According to r²SCAN+D4, spinel Co<sub>3</sub>S<sub>4</sub> has a calculated smallest direct band-gap energy E<sub>g</sub>,dir of 0.58 eV.
According to optB86b-vdW, YbB<sub>6</sub> (Pm-3m, #221) has an atomic volume of 9.9 Å³/atom.
At the vdW-DF-cx level, marcasite-type FeSe<sub>2</sub> shows a lattice parameter along the a axis of 4.759 Å, a b lattice parameter of 5.727 Å and a cell parameter along the c axis of 3.558 Å. Experiment gives FeSe2 (Pnnm) a = 4.8 Å (oP6, on the paper's own axes).
At the optB88-vdW level, CrCl<sub>3</sub> (C2/m, #12) shows a magnetic moment per atom of 0.75 μB/atom. As measured, CrCl3 (rhombohedral low-temperature phase, R-3) has a saturation moment per atom of 0.75 μB (in a saturating field, 2 K, magnetization).
At the HSE06 with spin-orbit coupling level, CsBiGeS<sub>4</sub> (P2<sub>1</sub>/c, #14) (r2SCAN+rVV10 optimized structure) shows a calculated smallest direct band-gap energy E<sub>g</sub>,dir of 2.36 eV.
At the SCAN level, rock-salt LaS (Fm-3m, #225) shows a shear modulus (isotropic average) of 42.3 GPa, an isotropic Young's modulus of 109 GPa, a ν (polycrystalline) of 0.289, a single-crystal elastic constant C11 of 202 GPa, a single-crystal elastic constant C12 of 27.9 GPa and a single-crystal elastic constant C13 of 27.9 GPa.
At the r²SCAN+rVV10 level, B2 RuGa (Pm-3m, #221) shows a magnetic moment per atom of 0.00 μB/atom.
At the HSEsol level, SnF<sub>4</sub> (I4/mmm, #139) shows a calculated smallest direct band-gap energy E<sub>g</sub>,dir of 6.02 eV.
At the r²SCAN+rVV10 level, diamond cubic Sn (remark: the same as without the splitting, since it has no polar mode) shows a NAC-corrected ω<sub>max</sub> at Γ of 192 cm^-1. In experiments on it, the zone-centre LO phonon is 197 cm⁻¹ (α, 300 K).
At the r2SCAN level, Cs2Ag2TiS4 (P42/mcm) shows a lattice parameter along the a axis of 6.060 Å and a cell parameter along the c axis of 13.798 Å. Experiment gives Cs2Ag2TiS4 (P42/mcm) a = 6.024, c = 13.566 Å (153 K, X-ray diffraction).
According to vdW-DF3-opt2, orthorhombic SiS2 (Ibam) has an E<sub>form</sub> of -0.65 eV per atom. When it is measured, the formation enthalpy is -250 kJ/mol (298 K, thermochemical tables).
According to revPBE, scheelite-type LiGdF<sub>4</sub> has a shear modulus (isotropic average) of 29.0 GPa, an isotropic Young's modulus of 76.1 GPa, a ν (polycrystalline) of 0.310, a single-crystal elastic constant C11 of 101 GPa, a single-crystal elastic constant C12 of 42.1 GPa and a single-crystal elastic constant C13 of 48.4 GPa.